Computed values

tetragonal GeSi₄Sn (space group I-4m2), Bi dopant on a Sn site (Bi_Sn), 1 in 5 by HSE06 (remark: doubtful: it includes the strain energy of another functional's geometry) → substitution energy 1.34 eV
rhombohedral At₂Cd (space group R-3m), free-standing 2D crystal, 4 layers by TASK → calculated band gap 2.90 eV
orthorhombic Cs₂HfLi₂Se₄ (space group C222), Sr dopant on a Cs site (Sr_Cs), 1 in 8 by PBEsol (remark: doubtful: the moment doesn't fit the electron count, so bands are partly filled on this k-mesh) → net spin moment of the cell 0.554 μB, largest spin moment on one atom 0.067 μB
kotulskite (PdTe) by PET-OMAD-S (machine-learned potential) → volume 21.1 Å³ per atom; vs experiment: volume = 21.17 Å³/atom (diffraction)
monoclinic AlAsGa₂Sb₂ (space group P2), P dopant on a Sb site (P_Sb) (site 3 of 3), 1 in 8 by HSE06 (remark: doubtful: it includes the strain energy of another functional's geometry) → substitution energy -0.43 eV
orthorhombic O₅V₂ (space group Fdd2), neutral H interstitial (Hᵢ), 28-atom cell, O-rich by r²SCAN → formation energy -0.23 eV
orthorhombic Ag₃Al₂CuNi₂ (space group Pmm2) by r²SCAN → lattice constant a 4.330 Å, lattice constant b 5.580 Å, lattice constant c 4.623 Å, density 8.302 g/cm³, mean distance to the nearest neighbour 2.613 Å, mean distance from Cu to its 12 nearest neighbours 2.688 Å
orthorhombic IrYZn (space group Cmcm), neutral Y-on-Zn antisite (Y_Zn), 36-atom cell by vdW-DF-cx → density of states within about 0.4 eV of the Fermi level 0.483 states/eV per atom
tetragonal AlV₃W₂ (space group P4/mmm), (110) facet, 8.8 Å film by r²SCAN → mean distance to the nearest neighbour 2.535 Å, distance between the film's outermost nuclei 7.328 Å, shortest distance between two atoms 2.454 Å
orthorhombic Ga₃InZn₄Zr₈ (space group Immm) by MACE-MPA-0 (machine-learned potential) → bulk modulus 97 GPa
cubic Ir₇Zr (space group Fm-3m), neutral Ir vacancy (V_Ir) (next to 10 Ir and 2 Zr), 32-atom cell by mBEEF → density of states within about 0.4 eV of the Fermi level 0.756 states/eV per atom
arsenopyrite-type AsFeSe by HSE06 → calculated band gap 1.11 eV; vs experiment: band gap = 0.6 eV (Arrhenius slope of resistivity)
monoclinic Br₄NbOTl (space group C2) by optB88-vdW → electron effective mass 0.89 electron masses
rhombohedral Ag₃Pt₂ (space group R-3m), (10-11) facet, 7.2 Å film by MS-PBEl (remark: doubtful: it includes the strain energy of another functional's geometry) → surface energy 1.39 J/m²
rhombohedral LaS₂Y (space group R-3m), neutral La vacancy (V_La), 28-atom cell, from the pure elements by r²SCAN → formation energy 1.76 eV
cubic AgF₆FeRb₂ (space group Fm-3m), Mg dopant on an Ag site (Mg_Ag), 1 in 4 by r²SCAN (remark: not the ground state; doubtful) → net spin moment of the cell 19 μB
hexagonal Mg₁₅Sb (space group P-6m2), Cu dopant on a Mg site (Cu_Mg) (site 2 of 5), 1 in 45 by r²SCAN → substitution energy 0.24 eV
trigonal Ti₃V₈Zr (space group P3m1), Hf dopant on a vanadium site (Hf_V) (site 1 of 4), 1 in 24 by r²SCAN → density of states within about 0.4 eV of the Fermi level 1.730 states/eV per atom
Bi3AsTe3 (space group P21/m), (010) surface, 10.8 Å film by HSE06 → calculated band gap 0.00 eV
hexagonal C₃FLa₂NaO₉ (space group P-6m2), N dopant on an O site (N_O) (3-fold site), 1 in 27 by PBEsol → net spin moment of the cell 1 μB, largest spin moment on one atom 0.396 μB
monoclinic AsS₂Sb₂ (space group C2/m), free-standing 2D crystal, 1 layer by rVV10 → ionization energy 4.49 eV
tetragonal Ge₂La₂Mg (space group P4/mbm), neutral La self-interstitial (Laᵢ), 30-atom cell by r²SCAN → largest shift of a host atom 1.901 Å
tetragonal Co₂CsS₂ (space group I4/mmm) by r²SCAN-L → density of states within about 0.2 eV of the Fermi level 0.764 states/eV per atom, spin polarisation near the Fermi level 46.38 %, largest spin moment on one atom 0.788 μB
Ti3Pd5 (space group P4/mmm), Ni substituting for Ti (next to 9 Pd and 5 Ti), 1 in 12 by r²SCAN → density of states within about 0.4 eV of the Fermi level 0.637 states/eV per atom
Ba₂InZn, slab cut parallel to the (110) plane, about 14 Å thick by PBEsol → lattice constant a 5.797 Å, lattice constant b 8.198 Å, mean distance to the nearest neighbour 3.408 Å, height between the outermost atoms 11.71 Å
Cd3Hg2S5 (space group Imm2), (100) surface, 8.3 Å film by HSE06 → calculated smallest direct gap 2.163 eV
orthorhombic Au₅GaSc₆ (space group Cmmm), (010) facet, 21.4 Å film by vdW-DF3-opt1 → work function 3.95 eV
monoclinic Al₂GaSe₃ (space group C2/m) by HSE06+D3 (remark: doubtful: the cell may not be fully relaxed) → calculated band gap 2.51 eV
orthorhombic AsCSc₃ (space group Cmcm), (100) facet, 5.3 Å film by HSE06 (remark: doubtful: it includes the strain energy of another functional's geometry) → surface energy 1.79 J/m²
monoclinic NbO₅Ta (space group C2), H dopant on an O site (H_O) (site 1 of 6), 1 in 20 by PBEsol (remark: doubtful: the moment doesn't fit the electron count, so bands are partly filled on this k-mesh) → net spin moment of the cell 0.678 μB, largest spin moment on one atom 0.143 μB
tetragonal BrH₂ISr₂ (space group P4mm), Cl dopant on a Br site (Cl_Br), 1 in 4 by HSE06 → lattice constant a 4.228 Å, lattice constant c 8.165 Å, mean distance from the doped site to its 8 nearest neighbours 3.118 Å, change in volume per atom -1.437 %
monoclinic HgMg₂Se₃ (space group Cc) by MACE-MPA-0 (machine-learned potential) → volume 28.4 Å³ per atom